PbTi2O5 (space group Pmmn) / HSE / calculated band gap: 4.07 eV
CaSbO3 (space group R3) / r²SCAN / bulk modulus: 83 GPa
(211) Ho3Co4Ga4 surface (space group I-43m), NM calculation / r²SCAN / surface energy: 1.67 J/m2
Zr4TaAl3 (space group I4/mcm) / GGA-PBEsol / formation energy: -0.36 eV/atom
LaTa2Ir2 (space group I4/mmm) / r²SCAN / density: 13.85 g/cm³ / energy above competing phases: -15 meV/atom / cohesive energy: 7.47 eV/atom / states at Fermi level: 0.64 per eV per atom
Al7BN8 (space group Cm) / r²SCAN / formation energy: -1.46 eV/atom
C49 hafnium disilicide (space group Cmcm), H(i) / r²SCAN / binding energy of one added H atom: -1.12 eV / volume that one added H atom takes up: 3.0 Å³ / change of the cell's net moment with one H atom added: 0.00 μB
Nb4GaGeC2 (space group P-6m2) / r²SCAN / formation energy: -0.60 eV/atom
Nb2AlB6 (space group P6/mmm) / r²SCAN / net magnetic moment: 0.00 μB/atom
SrLaO2(O2) (space group Amm2), (013) facet / r²SCAN+rVV10 (remark: may be polar) / surface energy: 0.67 J/m2
Y2OBr2 (space group C2/m) / vdW-DF3-opt2 / density: 4.67 g/cm³ / states at Fermi level: 0.45 per eV per atom
scandium oxyorthosilicate (space group C2/c) / DD-RSH-CAM / calculated excess of the least direct gap over the band gap by DD-RSH-CAM: 0.11 eV
Rh4Be3Si (space group I4/mmm), (114) surface / r²SCAN / surface energy: 2.46 J/m2
(211) Cs2Sr2(CO3)3 surface (space group I2_13) / r²SCAN+rVV10 (remark: perhaps lowered by a distortion) / surface energy: 0.69 J/m2
antiperovskite Ca3TlN / r²SCAN / density: 4.75 g/cm³ / energy above competing phases: 26 meV/atom / cohesive energy: 3.39 eV/atom / states at Fermi level: 0.55 per eV per atom
TlGaTe2 (space group I4/mcm), no spin / r²SCAN / volume: 31.1 Å³/atom; vs measured: TlGaTe2 (I4/mcm): volume 30.48 Å³/atom (diffraction)
La2O(CN2)2 (space group C2/c) / r²SCAN+rVV10 / calculated band gap: 3.67 eV
AgSbSeO2F6 (space group P2_1/c) / G0W0@r²SCAN, before the exciton / calculated band gap by G0W0, before the exciton: 4.60 eV
NdHoZr2O7 (space group Imma) / r²SCAN / bulk modulus: 178 GPa
LiSc3Pt4 (space group Im-3m) / r²SCAN+rVV10 / bulk modulus: 143 GPa
(10-10) Ti2ZnN MAX phase surface / r²SCAN / work function: 3.52 eV
calcium thiogallate (space group Cccm) / the study of doping limits (r²SCAN, against HSE06's band edges) / n-type doping limit below the conduction-band bottom: 1.02 eV / p-type doping limit above the valence-band top: 0.58 eV
NiAs-type AlAs (space group P63/mmc) / r²SCAN+rVV10 / density: 4.71 g/cm³ / energy above competing phases: 288 meV/atom / cohesive energy: 3.72 eV/atom / states at Fermi level: 0.14 per eV per atom; vs measured: AlAs (F-43m): cohesive energy 3.78 eV per atom; AlAs (cubic, F-43m): density 3.76 g/cm³ (300 K)
Sr3AlSbO7 (space group I4mm) / derived from a search for surface states (r²SCAN) (remark: may differ on a face or cut of like energy; a learned potential puts a cut that couldn't be used 0.22 J/m² lower) / share of the crystal's semilocal gap that the face keeps: 60 %